Q: What does revPBE give for MoCrSi<sub>2</sub> in P2<sub>1</sub> (remark: doubtful)?
A: The net moment is 0.21 μB per atom.

Q: What does DFT (r2SCAN) give for L21 VMn<sub>2</sub>Al (remark: doubtful)?
A: The net moment is 0.69 μB per atom.
Experiment gives it a saturation moment per atom of 0.485 μB (L21, 5 K).

Task: estimate the LDA (VWN) result for Ti<sub>2</sub>MnFe in P4/mmm (+1.5% (001) biaxial strain).
Answer: net moment 0.10 μB per atom

Task: estimate the hybrid DFT (HSE06) result for Ni<sub>2</sub>Cu<sub>2</sub>N in P4/mmm (+1.6% [110] uniaxial strain).
Answer: net moment 0.19 μB per atom

Q: What does DFT-PBE give for joegoldsteinite (MnCr<sub>2</sub>S<sub>4</sub>) (remark: not the ground state; doubtful)?
A: The net moment is 1.57 μB per atom.
In experiments on it, the saturation moment per atom is 0.1857 μB (powder, 4.2 K, magnetisation).

Task: estimate the DFT-PBEsol result for HfNb2VO8 in Cmmm.
Answer: net moment 0.23 μB per atom

Task: estimate the DFT-PBE result for CaLaMn<sub>2</sub>O<sub>6</sub> in Fm-3m.
Answer: net moment 0.70 μB per atom

Q: What does DFT-PBEsol give for PrAu2Al2 in P4/nmm (+1.5% biaxial strain in the (110) plane, other dimensions held) (remark: doubtful: the run may have ended in a false, metastable or unconverged electronic or spin state)?
A: The net moment is 0.48 μB per atom.

Task: estimate the DFT (r2SCAN) result for BiFeO3 in P4mm (at 1 GPa).
Answer: net moment 0.00 μB per atom
When BiFeO3 (perovskite) is measured, the saturation moment per atom is 0.01 μB (in a saturating field, 5 K, weak ferromagnetism of canted antiferromagnet, epitaxial film, SQUID magnetometry).

Task: estimate the DFT-PBEsol result for TiFeO<sub>4</sub> in C222 (-1.5% [110] uniaxial strain).
Answer: net moment 0.00 μB per atom

Q: What does DFT-PBE give for FeGa<sub>2</sub>Te<sub>4</sub> in P-42m (remark: not the ground state)?
A: The net moment is 0.55 μB per atom.

Q: What does DFT (LDA) give for MnFeNi6 in P4/mmm?
A: The net moment is 1.14 μB per atom.

Task: estimate the DFT-PBEsol result for MnSnTa<sub>2</sub>O<sub>8</sub> in C2/m (+2.4% (100) biaxial strain).
Answer: net moment 0.42 μB per atom

Task: estimate the DFT-PBE result for Mn<sub>2</sub>AuZn in P4/mmm (+0.75% [110] uniaxial strain) (remark: not the ground state).
Answer: net moment 1.89 μB per atom

Q: What does DFT (LDA) give for CaNi<sub>4</sub>O<sub>8</sub> in R-3m (-3.6% (0001) biaxial strain)?
A: The net moment is 0.13 μB per atom.

Task: estimate the DFT-PBEsol result for Fe<sub>2</sub>Mo in P6<sub>3</sub>/mmc (+1% [11-20] uniaxial strain) (remark: doubtful).
Answer: net moment 0.39 μB per atom

Task: estimate the DFT (LDA) result for SrCaRu2O6 in P4/mmm (at 8 GPa) (remark: doubtful).
Answer: net moment 0.13 μB per atom

Task: estimate the PW91 result for Fe<sub>7</sub>W in Im-3m.
Answer: net moment 1.74 μB per atom

Task: estimate the PW91 result for cubic perovskite LaFeO<sub>3</sub> (external pressure of 5 GPa) (remark: doubtful).
Answer: net moment 0.53 μB per atom
In the lab, LaFeO3 (orthorhombic perovskite, Pnma) at ambient pressure shows a saturation moment per atom of 0.0088 μB (single crystal, in a saturating field, weak ferromagnetic moment of canted antiferromagnet).

Task: estimate the DFT-PBE result for Sr<sub>2</sub>NiTeO<sub>6</sub> in I4/m (+1% uniaxial deformation along [001], cell otherwise fixed) (remark: not the ground state).
Answer: net moment 0.20 μB per atom

Task: estimate the MS2 result for hexagonal Gd<sub>2</sub>O<sub>3</sub> in P-3m1.
Answer: net moment 2.80 μB per atom

Q: What does revPBE give for Mn<sub>2</sub>PtNi<sub>5</sub> in P4/mmm?
A: The net moment is 1.19 μB per atom.

Q: What does DFT (LDA) give for MnMoS<sub>3</sub> in P2<sub>1</sub>/m (with the lattice vectors of TiMoS<sub>3</sub>)?
A: The net moment is 0.46 μB per atom.

Task: estimate the hybrid DFT (HSE06) result for Sr<sub>2</sub>HfFeO<sub>6</sub> in Fm-3m.
Answer: net moment 0.20 μB per atom

Q: What does DFT-PBE give for Ti2Rh5Cu2Al5 in P4mm?
A: The net moment is 0.02 μB per atom.

Q: What does DFT-PBE give for TiNb2TaO8 in Pm?
A: The net moment is 0.07 μB per atom.

Task: estimate the DFT-PBE result for V<sub>7</sub>Ni<sub>6</sub>B<sub>8</sub> in P6/m.
Answer: net moment 0.00 μB per atom

Task: estimate the DFT-PBEsol result for Pb<sub>4</sub>AlRuTa<sub>2</sub>O<sub>12</sub> in I4/mmm.
Answer: net moment 0.05 μB per atom

Task: estimate the hybrid DFT (HSE06) result for BaMnO<sub>3</sub> in R3m (+1.5% (0001) biaxial strain).
Answer: net moment 0.20 μB per atom

Q: What does DFT (r2SCAN) give for Ni4TiPbO8 in F-43m (remark: not the ground state)?
A: The net moment is 0.57 μB per atom.

Task: estimate the DFT (LDA) result for MnCo<sub>3</sub> in Pmmm (remark: doubtful).
Answer: net moment 0.26 μB per atom
In experiments on Co0.75Mn0.25 (alloy, Fm-3m), the saturation moment per atom is 0.5 μB (magnetisation).

Q: What does DFT-PBEsol give for CoIr<sub>3</sub>Ni<sub>2</sub>Si<sub>3</sub> in P3m1?
A: The net moment is 0.13 μB per atom.